First-principles data

When Ba4Al6O12S (space group I-43m) is calculated with MACE-MPA-0 (machine-learned potential) (remark: without LO-TO splitting), the highest Γ-point phonon frequency is 887 1/cm.
We ran HSE on CsNaBi2Ti4O12 (space group Amm2) ((001) biaxial strain, ε = -1.5%) and found that its cell parameter a is 7.498 angstrom, its lattice constant b is 7.425 angstrom, its c-axis lattice parameter is 10.03 angstrom, its mass density is 5.695 g cm⁻³, its average nearest-neighbor distance is 1.954 angstrom and its shortest Na nearest-neighbour distance is 2.447 angstrom.
We ran GGA-PBEsol on Nb3Ru4In (space group R-3m) ((0001) biaxial strain, ε = -0.75%) and found that its V/N is 15.5 Å³/atom.
We ran PET-OMAD-S (machine-learned potential) on L12 TiPt3 (space group Pm-3m) (-1% [110] uniaxial strain) and found that its V/N is 14.7 Å³/atom. Experimentally, unstrained TiPt3 (Pm-3m) has a volume of 14.80 Å³/atom (diffraction).
When Li2O (space group Pnma) is calculated with mBJ (remark: doubtful: the differences between the cells may be largely numerical noise or rounding), the conduction-band effective mass is 0.83 m_e.
We ran GGA-PBEsol on TaRuCoGa (space group F-43m) ((111) biaxial strain, ε = -1%) and found that its N(E) within ~0.2 eV of EF is 0.540 states/eV per atom, its mean Fermi speed is 2.742 10⁵ m/s, its spin polarization ratio near the Fermi energy is 49.70 %, its maximum site-projected spin moment is 0.770 Bohr magnetons, its MCA energy (positive for easy-axis anisotropy) is -0.009 meV per atom and its magnetocrystalline anisotropy constant K (K > 0 for an easy axis) is -0.104 MJ/m³.
We ran r2SCAN+D3(BJ) on C6H15Cl3CuN2O (space group Pna21) and found that its lowest optical-branch frequency at the BZ center (negative for an imaginary mode) is 36.19 1/cm.
We ran TASK on Mn2Ir4TlAl (space group P4/mmm) (remark: not the ground state) and found that its calculated Eg is 0.00 eV.
When BaCdZn2 (space group R3m) is calculated with HSE, the formation enthalpy is -0.18 eV per atom.
When Ti2NbVO8F2 (space group Cm) is calculated with AM05 (remark: doubtful: it includes the strain energy of another functional's geometry), the formation enthalpy is -2.87 eV per atom.
When YScGa2O6 (space group P-3) is calculated with mBEEF (remark: doubtful: it includes the strain energy of another functional's geometry), the formation enthalpy is -3.01 eV per atom.
We ran HSE on Mn3Co2PtIr2 (space group Fmm2) (in the unit cell of Mn3Co2PtNi2) and found that its net magnetic moment μ is 0.00 μB per atom.
We ran BEEF-vdW on LaPt2Ga (space group P63/mmc) and found that its V/N is 21.3 Å³/atom.
When CdGeP2 chalcopyrite (ε_biax = +2.4% in the (110) plane, all other strains zero) is calculated with DD-r2SCANH, the photon energy at which the absorption coefficient reaches 10 μm⁻¹ is 2.221 eV, the reflectance (589 nm) is 36.61 %, the refractive index at 589 nm is 4.041, the Im(ñ) at 589 nm is 0.293, the refractive index at 193 nm is 1.681 and the Im(ñ) at 193 nm is 2.570. In experiments on unstrained CdGeP2 (chalcopyrite, I-42d), the refractive index is 3.15 (at 10600 nm).
We ran PBE0-1/3 on Ag5Te2Cl (space group C2/m) (on the lattice of Ag5Se2Cl) and found that its calculated Eg is 2.60 eV.
We ran GLLB-SC on CTe2 (space group Pbcn) (at p = 1 GPa) and found that its calculated smallest valence-to-conduction band gap at the same k-point is 0.967 eV.
We ran rVV10 on C14H4S12 (space group P-1) ((010) biaxial strain, ε = -1.2%) (remark: doubtful) and found that its mh* (harmonic average over directions) is 1.615 m_e.
When SnPb2Si13 (space group P-42m) ((001) biaxial strain, ε = +1.2%) is calculated with HSE, the calculated smallest valence-to-conduction band gap at the same k-point is 0.370 eV.
We ran PET-MAD-S 1.6 (machine-learned potential) on Pb5S2SeTe2 (space group R-3m) and found that its Hill shear modulus is 23.34 GPa, its aggregate Young's modulus Y (VRH) is 60.04 GPa, its C11 is 76.59 GPa, its C12 is 26.46 GPa, its C13 is 37.61 GPa and its C33 is 64.60 GPa.
When TaNbBi2P2 (space group Pm) is calculated with mBEEF (remark: doubtful: it includes the strain energy of another functional's geometry), the formation enthalpy is -0.08 eV per atom.
We ran EAM (force field) on Fe5Co2Ni (space group I4/mmm) ((001) biaxial strain, ε = +1%) and found that its V/N is 11.6 Å³/atom.
When wolframite-type ZnWO4 (at p = 20 GPa) is calculated with HSE, the calculated Eg is 4.39 eV.
We ran HSE on YGe3 (space group Cmcm) and found that its calculated Eg is 0.00 eV.
We ran LAK on Mg5HgS4Se2 (space group P3m1) (ε_biax = -4.5% in the (11-20) plane, all other strains zero) and found that its calculated Eg is 2.03 eV.
When CoZrO3 (space group R-3) is calculated with rMS-RPBEl, the conduction-band effective mass is 2.84 m_e.
When Cu is calculated with vdW-DF-cx, the C44 is 104.6 GPa, the Poisson's ratio νH in the Hill approximation is 0.330, the longitudinal sound speed in the polycrystalline material is 5.334 km s⁻¹, the transverse elastic wave velocity in the polycrystal is 2.685 km s⁻¹ and the elastic Debye temperature θD is 397.4 K. When Cu (Fm-3m) is measured, the C44 is 75.6 GPa (fcc, single crystal, 298 K), the Poisson's ratio is 0.343 (rolled), the longitudinal speed of sound is 5010 m/s (298 K, rolled), the transverse speed of sound is 2300 m/s (fcc) and the Debye temperature is 315 K (fcc, mean value).
When S (space group P3221) (+1.5% biaxial strain in the (11-20) plane) is calculated with LDA (remark: doubtful: it relaxed to a cell whose proportions differ from the given one's by over 8%), the conduction-band effective mass is 0.47 m_e.
We ran vdW-DF-cx on Mg2HgZnTe4 (space group R3m) and found that its mh* (harmonic average over directions) is 0.221 m_e.
We ran LDA on MgCdZn2S4 (space group R3m) ((0001) biaxial strain, ε = -0.75%) and found that its calculated smallest valence-to-conduction band gap at the same k-point is 1.580 eV.
We ran r²SCAN on In2S3 (space group R-3c) (+5.4% shear deformation between [11-20] and [1-100]) and found that its conduction-band effective mass is 0.11 m_e.
When RuCo6Ni (space group P4/mmm) is calculated with SOGGA, the formation enthalpy is 0.09 eV per atom.
When Hf4Pt7Ge6 (space group Im-3m) (at p = 2.5 GPa) is calculated with r²SCAN, the cell parameter a is 8.241 angstrom, the mass density is 14.92 g cm⁻³ and the average nearest-neighbor distance is 2.650 angstrom.